First-principles data

Ni4SiV3 (Pm)
functional: PET-OMat-S (machine-learned potential)
volume: 11.8 Å³ per atom

YSc4InN6 (yttrium scandium indium nitride) (Cm)
functional: PET-OMat-S (machine-learned potential)
volume: 12.3 Å³ per atom

strontium bismuth tantalate (I4/mmm)
functional: PET-OMAD-S (machine-learned potential)
volume: 13.3 Å³ per atom
measured: volume 13.85 Å³/atom (diffraction)

Pt4S3Se3Te2 (Pm), +3% uniaxial strain along [100]
functional: vdW-DF-C09
volume: 20.9 Å³ per atom

ordered Zr0.25Ti0.75Si (Cc)
functional: PET-MAD-S 1.6 (machine-learned potential)
volume: 15.6 Å³ per atom

KLaHf2O6 (potassium lanthanum hafnium oxide) (Fm-3m)
functional: PBE
volume: 14.2 Å³ per atom

CdZn3S3Se (R3m)
functional: SevenNet-0 (machine-learned potential)
volume: 22.5 Å³ per atom

TaV2MoO6 (R3), -0.5% uniaxial strain along [0001]
functional: CHGNet 0.3.0 (machine-learned potential)
remark: doubtful: it relaxed to a cell whose proportions differ from the given one's by over 8%
volume: 12.0 Å³ per atom

ordered In0.5Ga0.5As (P3m1)
functional: PBE+D3
volume: 26.4 Å³ per atom

strontium aluminum niobate (P4/mmm)
functional: r²SCAN
volume: 12.0 Å³ per atom

Ag-In compound AgIn (P3m1)
functional: PBEsol
volume: 20.4 Å³ per atom

Cd2Sn2S3Te (Pmmm), P = 1 GPa
functional: WC
volume: 23.4 Å³ per atom

Cd2SnGeO6 (R3), (0001)-plane biaxial strain: +0.5%
functional: PET-MAD-S 1.6 (machine-learned potential)
volume: 11.3 Å³ per atom

MoTaTe4 (P-6m2)
functional: LDA
volume: 24.5 Å³ per atom

WSeTe (P-3m1), (0001)-plane biaxial strain: -1%
functional: SevenNet-0+D3(BJ) (machine-learned potential)
volume: 22.2 Å³ per atom

Pd2Ge (palladium germanide) (P6_3/mmc), P = 15 GPa
functional: PBEsol
volume: 13.6 Å³ per atom

ZnSn3O4 (P4mm)
functional: rev-vdW-DF2
volume: 17.7 Å³ per atom

SrIn2Se4 (strontium indium selenide) (Cccm)
functional: vdW-DF-cx
volume: 29.4 Å³ per atom

LaRu3Si2 (lanthanum ruthenium silicide) (P6/mmm), relaxed from P6/mmm
functional: PBEsol
volume: 16.4 Å³ per atom
measured: LaRu3Si2 (P63/m): volume 16.55 Å³/atom (diffraction)

Y2In3GaP6 (Pmm2), at 4 GPa
functional: PBEsol
volume: 19.7 Å³ per atom

ordered Ga0.375Al0.625N (Cm), (001)-plane biaxial strain: -1.5%
functional: PBEsol
volume: 10.6 Å³ per atom

In2NSb (P3m1)
functional: PBE
volume: 24.8 Å³ per atom

Cr3Si (Pm-3n)
functional: PBEsol
volume: 11.1 Å³ per atom
measured: volume 11.81 Å³/atom (diffraction)

HfGeSi2O8 (Pmmm), uniaxial [100] strain of +2.4%
functional: PET-OMAD-S (machine-learned potential)
volume: 9.6 Å³ per atom

Pb2TiSnO6 (lead titanium tin oxide) (P4/mmm)
functional: WC
volume: 13.0 Å³ per atom

SrSc2HfO6 (strontium scandium hafnium oxide) (R32)
functional: MACE-MPA-0 (machine-learned potential)
volume: 12.9 Å³ per atom

GaB5N5As (P3m1)
functional: GFN1-xTB (tight binding)
volume: 9.5 Å³ per atom

SrAl2SnO6 (strontium aluminum tin oxide) (R32)
functional: PBE
volume: 10.8 Å³ per atom

SrTiO3 (Amm2)
functional: PBEsol
volume: 11.8 Å³ per atom
measured: SrTiO3 (Pm-3m): volume 11.91 Å³/atom (diffraction)

Pb4SSeTe2 (R3m), (0001)-plane biaxial strain: +3%
functional: SevenNet-0 (machine-learned potential)
volume: 32.7 Å³ per atom

KVO2 (P4/mmm)
functional: PBEsol
volume: 12.4 Å³ per atom

Sr-Ga compound SrGa4 (I4/mmm)
functional: SevenNet-0 (machine-learned potential)
volume: 21.9 Å³ per atom
measured: volume 21.19 Å³/atom (diffraction)